We ran DFT-PBEsol on Ru2Ta (space group Fd-3m) and found that its volume is 15 Å³/atom.

When HfN (hafnium nitride) (space group P6_3mc) is calculated with DFT (LDA), the volume is 14 Å³/atom. In the lab, HfN (Fm-3m) shows a volume of 11.53 Å³/atom (diffraction).

When Al2AsSb (space group P-4m2) (P222 order) is calculated with DFT-PBEsol, the volume is 26 Å³/atom.

We ran rev-vdW-DF2 on PbBr2 (lead(II) bromide) (space group Cmce) (-1% biaxial strain in the (001) plane) and found that its volume is 36 Å³/atom. Measurements on unstrained PbBr2 (Pnma) find a volume of 30.34 Å³/atom (diffraction).

We ran r2SCAN+D3(BJ) on CdSn3O4 (space group Pmm2) (at 3 GPa) and found that its volume is 16 Å³/atom.

We ran PET-MAD-S 1.6 (machine-learned potential) on Ag2Ba2CSe (space group P-6m2) and found that its volume is 26 Å³/atom.

We ran DFT-PBEsol on NbOS (space group Cmmm) and found that its volume is 15 Å³/atom.

We ran PET-OMat-S (machine-learned potential) on cubic zirconium dioxide (space group Fm-3m) (at 6 GPa) and found that its volume is 11 Å³/atom. In experiments on ZrO2 (Fm-3m) at ambient pressure, the volume is 10.99 Å³/atom (diffraction).